{"compound": "tetragonal WGeSi", "space_group": "I4mm", "system": "+1.5% biaxial strain parallel to (100)", "method": "PBEsol", "volume [Å³/atom]": 14}
{"compound": "monoclinic CdHgZn2S4", "space_group": "Cm", "system": "P = 6 GPa", "method": "PBE", "volume [Å³/atom]": 21}
{"compound": "trigonal W2N", "space_group": "P-31m", "system": "-2% biaxial strain parallel to (0001)", "method": "optB88-vdW", "volume [Å³/atom]": 13}
{"compound": "Hf2NbTi2C5", "space_group": "R3m", "method": "MACE-MPA-0 (machine-learned potential)", "volume [Å³/atom]": 11}
{"compound": "orthorhombic ordered W0.25Mo0.75S2", "space_group": "Imm2", "method": "GFN1-xTB (tight binding)", "remark": "doubtful: it relaxed to a cell whose proportions differ from the given one's by over 8%", "volume [Å³/atom]": 18}
{"compound": "zinc-blende GaSb", "space_group": "F-43m", "method": "WC", "volume [Å³/atom]": 29}
{"compound": "Ge5STe4", "space_group": "Cm", "system": "+1.2% biaxial strain in the (001) plane", "method": "PBEsol", "volume [Å³/atom]": 25}
{"compound": "orthorhombic ordered Mg0.5Zn0.5O", "space_group": "Imma", "method": "rigid-ion Morse (force field)", "volume [Å³/atom]": 9}
{"compound": "hexagonal Ge2SiC", "space_group": "P-6m2", "method": "LDA", "remark": "doubtful: it relaxed to a cell whose proportions differ from the given one's by over 8%", "volume [Å³/atom]": 19}
{"compound": "CdHgSeTe", "space_group": "P3m1", "method": "PBEsol", "volume [Å³/atom]": 31}
{"compound": "zinc-blende SiGe", "space_group": "F-43m", "system": "at 2 GPa", "method": "r²SCAN", "volume [Å³/atom]": 21}
{"compound": "trigonal Sc3YIn2Ga3P9", "space_group": "P31m", "method": "PBEsol", "volume [Å³/atom]": 19}
{"compound": "trigonal CoAl2", "space_group": "P-3m1", "method": "LDA", "volume [Å³/atom]": 13}
{"compound": "β-Mo2N", "system": "+2% biaxial strain parallel to (110)", "measured": "unstrained Mo2N (I41/amd): volume 11.76 Å³/atom (diffraction)", "method": "PET-OMat-S (machine-learned potential)", "volume [Å³/atom]": 12}
{"compound": "hexagonal W3TiS4Se4", "space_group": "P-6m2", "method": "PBE+D3(BJ)", "volume [Å³/atom]": 19}
{"compound": "rhombohedral YSc3Al3N7", "space_group": "R3m", "system": "+3.6% biaxial strain parallel to (0001)", "method": "PBEsol", "volume [Å³/atom]": 11}